| Crystal | Symmetry | Case | experimental value | Theory | Result |
|---|---|---|---|---|---|
| tetragonal SiS2 | I-42d | - | a = 5.42, c = 8.718 Å (diffraction) | DFT (r2SCAN) | lattice parameter a 5.543 Å; unit-cell parameter c 8.697 Å |
| Pt-Ni-Cu compound Pt2NiCu9 | P-3m1 | - | - | DFT (r2SCAN) | lattice parameter a 5.156 Å; unit-cell parameter c 6.300 Å; ρ 11.69 g cm⁻³; average distance from each atom to its closest neighbor 2.539 Å; minimum atomic pair distance r_min 2.524 Å |
| Ta-W-Cr compound Ta3W4Cr | P4/mmm | Mo_W (14-fold site), 1 in 16 | - | DFT (r2SCAN) | lattice parameter a 3.173 Å; unit-cell parameter c 12.73 Å; mean dopant–neighbour distance over the 14 closest atoms 2.908 Å; change in average atomic volume -0.022 % |
| indium sulfide (In2S3) | P-1 | P_S (site 1 of 3), 1 in 18 | - | DFT (PBEsol) | lattice parameter a 3.899 Å; cell length b 6.353 Å; unit-cell parameter c 9.396 Å; mean dopant–neighbour distance over the 4 closest atoms 2.585 Å; change in average atomic volume -0.262 % |
| cubic Y2O3 | Ia-3 | - | a = 10.6 Å (bixbyite, phase in directionally solidified NiO-Y2O3 eutectic, X-ray diffraction) | DFT (PBEsol) | lattice parameter a 10.54 Å |
| nickel carbide (Ni3C) | R-3c | Ta_Ni, 16.7% Ta | - | DFT (r2SCAN) | lattice parameter a 4.615 Å; unit-cell parameter c 13.54 Å; mean dopant–neighbour distance over the 2 closest atoms 2.148 Å; change in average atomic volume 9.423 % |
| magnesium vanadium oxide (Mg2VO4) | Fd-3m | Ir_Mg, 1 in 8 | - | DFT (PBEsol) | lattice parameter a 8.353 Å; mean dopant–neighbour distance over the 6 closest atoms 2.064 Å; change in average atomic volume 0.912 % |
| ordered Sn0.25Ge0.75 | Imm2 | - | - | DFT (r2SCAN) | lattice parameter a 4.164 Å; cell length b 13.73 Å; unit-cell parameter c 7.213 Å; ρ 5.421 g cm⁻³; average distance from each atom to its closest neighbor 2.513 Å; shortest distance between non-H atoms 2.480 Å |
| Ni-Ag-In compound Ni3AgIn2 | P-6m2 | - | - | DFT (r2SCAN) | lattice parameter a 5.141 Å; unit-cell parameter c 4.347 Å |
| hexagonal Ni3Sn | - | Y_Sn, 1 in 6 | - | DFT (r2SCAN) | lattice parameter a 5.292 Å; unit-cell parameter c 4.216 Å; mean dopant–neighbour distance over the 12 closest atoms 2.713 Å; change in average atomic volume 1.997 % |
| Mg-Pd-In compound Mg2Pd9In | P4/mmm | Ag_In, 1 in 4 | - | DFT (r2SCAN) | lattice parameter a 3.947 Å; unit-cell parameter c 11.88 Å; mean dopant–neighbour distance over the 12 closest atoms 2.817 Å; change in average atomic volume -0.314 % |
| Ba3As2P | P-62m | - | - | DFT (r2SCAN) | lattice parameter a 8.653 Å; unit-cell parameter c 6.539 Å |